Simulation summary

GGA-PBE run on YAlO3 (space group R-3c, rhombohedral), +3% (0001) biaxial strain finished: lowest q = 0 optical phonon frequency ν_opt (minus sign if imaginary) = 61.83 cm^-1, mean electronic dielectric constant ε_∞ = 4.275, zero-frequency electronic refractive index (directional average) = 2.068; vs experiment: unstrained YAlO3 (Pnma): refractive index = 1.95; unstrained YAlO3 (orthorhombic distorted perovskite (Pbnm), Pnma): electronic permittivity = 3.625 (single crystal, along b, 300 K, spectroscopic ellipsometry)
MS2 run on ThRu2Ge2 (space group I4/mmm, tetragonal) finished: heat of formation = -0.73 eV per atom
r²SCAN run on ScAlO3 (space group R3c, rhombohedral), at 2.5 gigapascals finished: computed VBM–CBM gap = 5.37 eV
DFT-LDA run on AlGaP2Se8 (space group C2) finished: electron effective mass m* = 0.58 mₑ